CaSn2Br6 in No. 12, 2D form, 2-layer slab
functional: rVV10
ionization energy: 6.6 eV

Rb2ReI6 in Fm-3m
functional: GGA-PBEsol
remark: not the ground state; without LO-TO splitting
highest zone-center phonon: 164 cm⁻¹

BaAg6P2 in P4/mmm, neutral Ag vacancy (14-fold site), 36-atom cell
functional: GGA-PBEsol
remark: doubtful
density of states within about 0.4 eV of the Fermi level: 0.307 states/eV per atom

MgCd2O3 in No. 36, (100) face, 5.3 Å thick film
functional: r2SCAN+D3(BJ)
electron affinity: 4.1 eV

Mg2Rh5NiB2 in No. 127, Va_{Ni} (q = 0) center, supercell size: 40 atoms
functional: DFT-LDA
remark: doubtful
net spin moment of the cell: 2.698 μB

hexagonal lithium peroxide in No. 194, Br_{Li} center (site 2 of 2), sublattice concentration 1/16
functional: TASK
calculated widest gap near the Fermi level: 2.422 eV
calculated gap between filled and empty levels: 2.422 eV
experiment: undoped LiO (P63/mmc): optical gap = 3.0 eV (powder, 295 K, UV/Vis diffuse reflectance)

Bi2In3SbTe9 in No. 8, 2D form, 1-layer
functional: HSE06+D3
calculated band gap: 0.6 eV

Ba2CuO3 in No. 71, Be_{Cu} center, sublattice concentration 1/5
functional: PET-OMat-S (machine-learned potential)
substitution energy: -2.7 eV